We ran DFT-PBEsol on tetragonal InGaN₂ (space group P4̄m2) (-3% (001) biaxial strain) (remark: without LO-TO splitting) and found that its highest optical phonon frequency at Γ is 647 cm^-1.
Experimentally, ZnTe (F-43m) has a highest zone-centre phonon of 176.8 cm⁻¹ (inelastic neutron scattering at room temperature). When ZnTe (space group P63mc) is calculated with PET-OMAD-S (machine-learned potential) (remark: without LO-TO splitting), the highest optical phonon frequency at Γ is 197 cm^-1.